Calculated properties

Ti$_{3}$VSi$_{4}$ (space group Pmmm, orthorhombic), manganese incorporated on the titanium sublattice (Mn$_{\mathrm{Ti}}$) (site 2 of 3), 16.7% Mn-doped
functional: DFT-PBEsol
lattice constant a: 3.457 Å
lattice constant b: 4.191 Å
lattice constant c: 7.447 Å
mean distance from the doped site to its 12 nearest neighbours: 2.676 Å
change in volume per atom: -2.013 %

Ga$_{3}$BAs$_{4}$ (space group P$\bar{4}$3m, cubic), sulfur incorporated on the arsenic sublattice (SAs), 1 out of 16
functional: DFT-PBE
lattice constant a: 5.536 Å
mean distance from the doped site to its nearest neighbour: 2.087 Å
change in volume per atom: 0.231 %

1T-HfS$_{2}$ (space group P$\bar{3}$m1, trigonal), chlorine incorporated on the sulfur sublattice (ClS), 1 out of 18
functional: r2SCAN+D3(BJ)
lattice constant a: 3.618 Å
lattice constant c: 5.905 Å
mean distance from the doped site to its 3 nearest neighbours: 2.678 Å
change in volume per atom: -0.221 %

SmMn$_{2}$Si$_{2}$ (space group I4/mmm, tetragonal), antimony incorporated on the silicon sublattice (SbSi), 1 out of 10
functional: DFT-PBEsol
lattice constant a: 3.906 Å
lattice constant c: 10.53 Å
mean distance from the doped site to its 5 nearest neighbours: 2.553 Å
change in volume per atom: 2.742 %

naquite (FeSi), cobalt incorporated on the iron sublattice (CoFe), 12.5% Co-doped
functional: DFT (r2SCAN)
lattice constant a: 4.431 Å
mean distance from the doped site to its 13 nearest neighbours: 2.535 Å
change in volume per atom: 1.792 %

ordered PbS$_{0.25}$Se$_{0.75}$ (space group P4/mmm, tetragonal)
functional: DFT-PBEsol
lattice constant a: 4.278 Å
lattice constant c: 12.09 Å

ordered Sc$_{0.8}$In$_{0.2}$N (space group I4/mmm, tetragonal)
functional: DFT (r2SCAN)
lattice constant a: 3.200 Å
lattice constant c: 22.74 Å
density: 5.199 g/cm³
mean distance to the nearest neighbour: 2.235 Å
shortest distance between two atoms: 2.211 Å

AlSe (space group C2/m)
functional: r2SCAN+D3(BJ)
lattice constant a: 10.13 Å
lattice constant b: 3.751 Å
lattice constant c: 5.731 Å

Fe$_{2}$CoNi (space group P4/mmm, tetragonal)
functional: DFT-PBEsol
lattice constant a: 2.868 Å
lattice constant c: 5.348 Å
density: 8.655 g/cm³
mean distance to the nearest neighbour: 2.428 Å
shortest distance between two atoms: 2.426 Å

MgCdSSe (space group P3m1, trigonal)
functional: DFT-PBEsol
lattice constant a: 4.174 Å
lattice constant c: 6.739 Å

BaTiO$_{3}$ (space group C222$_{1}$, orthorhombic)
functional: DFT-PBE
lattice constant a: 5.822 Å
lattice constant b: 9.976 Å
lattice constant c: 14.10 Å

NbW$_{2}$MoSe$_{8}$ (space group P$\bar{6}$m2, hexagonal)
functional: r2SCAN+D3(BJ)
lattice constant a: 3.338 Å
lattice constant c: 25.93 Å

Th (space group Fm$\bar{3}$m, cubic)
functional: DFT (r2SCAN)
lattice constant a: 5.060 Å
density: 11.90 g/cm³
mean distance to the nearest neighbour: 3.578 Å
shortest distance between two atoms: 3.578 Å
lab value: a = 5.08 Å (fcc), density = 11.68 g/cm³ (fcc, 298 K, theoretical density)

Sn$_{2}$Ge$_{2}$SeTe$_{3}$ (space group Pm, monoclinic), bismuth incorporated on the tin sublattice (BiSn) (8-fold site), 1 out of 8
functional: r2SCAN+rVV10
lattice constant a: 4.630 Å
lattice constant b: 4.216 Å
lattice constant c: 11.81 Å
mean distance from the doped site to its 8 nearest neighbours: 3.292 Å
change in volume per atom: -0.529 %

Cd5S4Se (space group Cm), In substituting for Cd (site 3 of 5), 1 in 15
functional: DFT-PBEsol
lattice constant a: 13.86 Å
lattice constant b: 4.182 Å
lattice constant c: 10.24 Å
mean distance from the doped site to its 4 nearest neighbours: 2.572 Å
change in volume per atom: 1.198 %

TaNbN (space group Cm, monoclinic), tin incorporated on the niobium sublattice (SnNb) (site 2 of 2), 16.7% Sn-doped
functional: DFT-PBEsol
lattice constant a: 5.328 Å
lattice constant b: 9.180 Å
lattice constant c: 4.949 Å
mean distance from the doped site to its 3 nearest neighbours: 2.453 Å
change in volume per atom: 2.229 %

ordered Hf$_{0.25}$Zr$_{0.75}$O$_{2}$ (space group Amm2, orthorhombic), yttrium incorporated on the zirconium sublattice (YZr) (site 2 of 2), 1 out of 6
functional: DFT (r2SCAN)
lattice constant a: 3.649 Å
lattice constant b: 7.240 Å
lattice constant c: 10.40 Å
mean distance from the doped site to its 4 nearest neighbours: 2.292 Å
change in volume per atom: 2.101 %

LaCu$_{2}$InO$_{4}$ (space group C2/m, monoclinic)
functional: DFT-PBE
lattice constant a: 11.69 Å
lattice constant b: 3.643 Å
lattice constant c: 6.256 Å
density: 5.636 g/cm³
mean distance to the nearest neighbour: 1.945 Å
β of the conventional cell: 100.3 °

InGaO$_{3}$ II
functional: DFT-PBEsol
lattice constant a: 3.327 Å
lattice constant c: 12.04 Å
density: 6.688 g/cm³
mean distance to the nearest neighbour: 1.990 Å
shortest distance between two atoms: 1.921 Å
lab value: a = 3.31, c = 12.039 Å (diffraction)

Ta3VO10 (space group Pm), N substituting for O (site 2 of 10), 10% N
functional: DFT (r2SCAN)
lattice constant a: 3.869 Å
lattice constant b: 3.824 Å
lattice constant c: 12.81 Å
mean distance from the doped site to its 3 nearest neighbours: 2.056 Å
change in volume per atom: 0.948 %

CrNb$_{2}$CN$_{2}$ (space group Imm2, orthorhombic)
functional: DFT (r2SCAN)
lattice constant a: 3.087 Å
lattice constant b: 4.358 Å
lattice constant c: 9.250 Å
density: 7.415 g/cm³
mean distance to the nearest neighbour: 2.147 Å
shortest distance between two atoms: 2.082 Å

SnSi3 (space group R3m), As substituting for Sn, 25% As
functional: DFT (r2SCAN)
lattice constant a: 3.984 Å
lattice constant c: 19.91 Å
mean distance from the doped site to its 4 nearest neighbours: 2.479 Å
change in volume per atom: -2.877 %

LaIrGe$_{3}$ (space group I4mm, tetragonal)
functional: DFT (r2SCAN)
lattice constant a: 4.447 Å
lattice constant c: 10.10 Å
lab value: a = 4.434 Å (single crystal, 300 K, single-crystal X-ray diffraction)

LaYAl2O6 (space group R32), Zr substituting for Y, 1 in 4
functional: DFT (r2SCAN)
lattice constant a: 5.307 Å
lattice constant c: 12.92 Å
mean distance from the doped site to its 3 nearest neighbours: 2.208 Å
change in volume per atom: -0.207 %